According to revPBE, SnSi5C3Ge3 [P3m1] has a density of states within about 0.4 eV of the Fermi level of 0.277 states/eV per atom. At the DFT (PBEsol) level, MgS₄Zn₃ [Pm] (Pm atomic arrangement with 42% mixed pairs) shows a calculated band gap of 2.3 eV. In the lab, Zn0.75Mg0.25S (alloy, P63mc) shows a band gap of 3.95 eV (film, 300 K, optical transmission). According to MS2, LiLuO₂ [I4₁/amd] has a formation energy of -3.0 eV/atom. At the SevenNet-0 (machine-learned potential) level, Nb2CN [R-3m] (+0.5% biaxial strain in the (10-10) plane) shows a volume of 11 Å³/atom. At the DFT (PBE) level, 2H-CuScO2 [P63/mmc] (-2% biaxial strain in the (0001) plane) shows a volume of 13 Å³/atom. Experiment gives unstrained CuScO2 (P63/mmc) a volume of 12.79 Å³/atom (300 K, diffraction). At the r2SCAN meta-GGA level, Cu₃O₄Ti [P2/m] (at a pressure of 1.5 GPa) shows a largest spin moment on one atom of 0.617 μB. At the DFT-LDA level, C₆PbSi₅ [P3m1] (remark: doubtful: it includes the strain energy of another functional's geometry) shows a formation energy of 0.2 eV/atom. According to non-SCC DFTB (tight binding), beta-quartz O₂Si (biaxially strained by +1.2% in the (101̄0) plane) has an energy relative to the unstrained cell of 2.527 meV/atom and a mean in-plane stress, positive in tension of 2.585 GPa. At the DFT (PBEsol) level, TaVN2 [P-6m2] shows a shear modulus (Hill average) of 254.0 GPa, a Young's modulus (Hill average) of 614.0 GPa, an elastic constant C11 of 645.2 GPa, an elastic constant C12 of 200.3 GPa, an elastic constant C13 of 150.5 GPa and an elastic constant C33 of 887.2 GPa. At the DFT-LDA level, La₂Si₃Y₂ [P6̄m2] (at a pressure of 1.5 GPa) shows a density of states within about 0.2 eV of the Fermi level of 0.913 states/eV per atom. At the DFT-LDA level, B₂CoFe [P2₁/m] shows a net magnetic moment of 0.2 μB/atom. According to DFT (PBE), AlInNSb [P3m1] has a lowest optical phonon at the zone centre (negative if imaginary) of 61.57 cm⁻¹. According to DFT (PBEsol), CrF₁₂HfZr₂ [R3̄m] (biaxially strained by +3.6% in the (0001) plane) has a lattice constant a of 6.094 Å, a lattice constant c of 26.83 Å, a density of 3.699 g/cm³, a mean distance to the nearest neighbour of 2.020 Å, a shortest distance from Cr to its first shell of neighbours of 2.168 Å and a longest distance from Cr to its first shell of neighbours of 2.168 Å. At the DFT (PBEsol) level, As₃Ga₅P₂ [Imm2] (ε_[010] = -1%, uniaxial) shows a lattice constant a of 3.942 Å, a lattice constant b of 19.49 Å, a lattice constant c of 5.588 Å, a density of 4.914 g/cm³, a mean distance to the nearest neighbour of 2.381 Å and a shortest distance from Ga to its first shell of neighbours of 2.348 Å. According to PET-OMAD-S (machine-learned potential), As₄Ga₅InN₂ [Pm] has a formation energy of -0.2 eV/atom. According to MACE-MPA-0 (machine-learned potential), GaInP₂ [P3m1] (biaxially strained by +1.6% in the (0001) plane) has an energy relative to the unstrained cell of 5.185 meV/atom and a mean in-plane stress, positive in tension of 2.125 GPa. At the PET-OMat-S+D3(BJ) (machine-learned potential) level, GaIn₃Se₃Te [P3m1] shows a formation energy of -0.4 eV/atom. According to AM05, Cr3Si-type AlNb₃ (biaxially strained by +1% in the (110) plane) has a calculated band gap of 0.0 eV. As measured, unstrained AlNb3 (Pm-3n) has a band gap of 0 eV (a metal, no gap). At the DFT (PBEsol) level, Mg₃O₈Zn₅ [P3m1] (P3m1 atomic arrangement with 12% mixed pairs) shows a density of 4.631 g/cm³, a mean distance to the nearest neighbour of 1.971 Å, a lattice constant a of 3.253 Å and a lattice constant c of 20.65 Å. At the DFT (PBEsol) level, Co₃RuSi₈ [Cmmm] shows a longest distance from Ru to its first shell of neighbours of 2.425 Å. At the r2SCAN+SOC level, B2 PdAl [Pm-3m] (remark: doubtful: it includes the strain energy of another functional's geometry) shows a formation energy of -0.9 eV/atom. As measured, PdAl (phase not stated) has a formation enthalpy of -185 kJ/mol. According to PBE+D3(BJ), NbTaO4 [Cm] has a density of states within about 0.2 eV of the Fermi level of 0.557 states/eV per atom. At the DFT (PBEsol) level, AlLaN₄Sc₂ [P2/m] shows a volume of 13 Å³/atom. According to MS2, CrN₂Zr [P4/mmm] has a net magnetic moment of 0.7 μB/atom. At the DFT (PBE) level, AgCs₂I₆Sb [P4/mmm] (ε_[110] = -1.5%, uniaxial) shows a mean transverse strain of 0.567 %. According to revTPSS, Ba₃O₉Ti₂Zr [Cmmm] (remark: doubtful) has a hole mass (harmonic mean over directions) of 1.305 m_e. At the DFT-LDA level, Cs₂F₆NaY [Fm3̄m] (remark: without LO-TO splitting) shows a highest zone-center phonon frequency of 494 cm-1. Experimentally, it has a highest zone-centre phonon of 468 cm⁻¹. At the optB88-vdW level, Bi2Sb2S3Se3 [R3m] (at 2 GPa) shows a volume of 26 Å³/atom. At the DFT (PBE) level, CdSiZn [P6̄m2] shows a density of states within about 0.2 eV of the Fermi level of 0.401 states/eV per atom. According to DFT-LDA, GaO₄V₂ [Fd3̄m] has a density of states within about 0.4 eV of the Fermi level of 0.659 states/eV per atom. At the revPBE level, HfN [P63mc] shows a density of states within about 0.2 eV of the Fermi level of 0.718 states/eV per atom and a mean Fermi velocity of 4.074 10⁵ m/s. At the PET-OMat-S (machine-learned potential) level, BeCd₂MgS₄ [P3m1] shows a lowest optical phonon at the zone centre (negative if imaginary) of 34.93 cm⁻¹.